First-principles data

We ran DFT (PBEsol) on hexagonal diamond silicon (2 GPa) and found that its atomic volume is 20 Å^3/atom. Experimentally, Si (Fd-3m) at ambient pressure has a volume of 20.02 Å³/atom (298 K, diffraction).
When B1 calcium selenide is calculated with WC+SOC, the harmonic average of the effective mass of holes over crystal directions is 0.365 mₑ.
When alpha-lithium gallate is calculated with DFT (PBEsol), the minimum optical phonon frequency ω_min at the Γ point (imaginary modes negative) is 214.4 1/cm, the average high-frequency dielectric constant is 3.736, the linear CTE α_avg (300 K) is 14.91 ×10⁻⁶ K⁻¹, the CTE perpendicular to c at 300 K is 11.94 ×10⁻⁶ K⁻¹, the linear thermal expansion coefficient parallel to the c axis at 300 K is 20.84 ×10⁻⁶ K⁻¹ and the Gruneisen gamma at 300 K is 1.586. Experimentally, LiGaO2 (Pna21) has an electronic permittivity of 3.05 (along a), a linear thermal expansion coefficient of 21.1 10⁻⁶/K (along b, 293 to 1423 K, high-temperature X-ray powder diffraction) and a linear thermal expansion coefficient of 13.6 10⁻⁶/K (along c, 293 to 1423 K, high-temperature X-ray powder diffraction).
When GaBP2 (P-4m2) is calculated with r2SCAN meta-GGA, the calculated E_g^dir is 0.986 eV.
We ran LAK on Li8Se3O (Pm-3m) (remark: doubtful) and found that its harmonic average of the effective mass of holes over crystal directions is 0.950 mₑ.
We ran DFT (PBEsol) on Heusler TiNi2Sn (cell parameters taken from ScNi2Sn) and found that its mean nearest-neighbor separation is 2.675 Å and its ⟨d⟩ from the Ti site to its 8 NNs is 2.675 Å.
When alpha-Sn (Fd-3m) (at 1.5 GPa) is calculated with DFT (PBEsol), the electronic density of states near the Fermi level (within about 0.2 eV) is 0.056 states/eV per atom.
When RuWN (P4/nmm) is calculated with PET-MAD-S 1.6 (machine-learned potential), the elastic modulus C44 is 59.53 GPa, the Voigt-Reuss-Hill Poisson ratio ν_VRH is 0.341, the polycrystalline longitudinal elastic wave velocity v_l is 5.871 km s⁻¹, the aggregate shear-wave velocity V_S is 2.884 km s⁻¹ and the elastic Debye temperature θ_D is 427.4 K.
We ran DFT (PBEsol) on Al2NP (P-4m2) and found that its elastic modulus C33 is 160.9 GPa, its elastic modulus C44 is 84.03 GPa, its Voigt-Reuss-Hill Poisson ratio ν_VRH is 0.294, its Vickers hardness (empirical model) is 8.964 GPa, its polycrystalline longitudinal elastic wave velocity v_l is 8.556 km s⁻¹ and its aggregate shear-wave velocity V_S is 4.618 km s⁻¹.
We ran WC on cubic magnesium silicide ([111] axis strained uniaxially by -0.8%) (remark: doubtful: the gap is so narrow that the bands may be crossed or inverted) and found that its calculated band gap is 0.1 eV. When unstrained Mg2Si (cubic, Fm-3m) is measured, the band gap is 0.77 eV.
When SiC (P-6m2) (-1.5% biaxial strain in the (0001) plane) is calculated with DFT-LDA (remark: without LO-TO splitting), the maximum zone-center phonon frequency (no LO-TO splitting) is 1080 1/cm. Experimentally, unstrained SiC (3C (zinc blende), F-43m) has a highest zone-centre phonon of 797.5 cm⁻¹ (292 K, FTIR reflectance).
We ran r2SCAN meta-GGA on antifluorite K2PtCl6 (Fm-3m) and found that its atomic volume is 26 Å^3/atom. In the lab, it shows a volume of 25.24 Å³/atom (120 K, diffraction).
We ran PET-OMat-S+D3(BJ) (machine-learned potential) on antifluorite rubidium selenide (Fm-3m) and found that its atomic volume is 43 Å^3/atom. When it is measured, the volume is 42.97 Å³/atom (diffraction).
When Ba2Mg4SbAs3 (Cm) is calculated with DFT-LDA, the ΔE_f is -0.9 eV per atom.
We ran PET-OMAD-S (machine-learned potential) on Sc2Si (P6_3/mmc) (cell parameters taken from Sc2Al) (remark: without LO-TO splitting) and found that its maximum zone-center phonon frequency (no LO-TO splitting) is 269 1/cm.
When ScGaAl2N4 (P-42m) (+2.4% isotropic strain within the (001) plane) is calculated with DFT (PBEsol) (remark: without LO-TO splitting), the maximum zone-center phonon frequency (no LO-TO splitting) is 687 1/cm.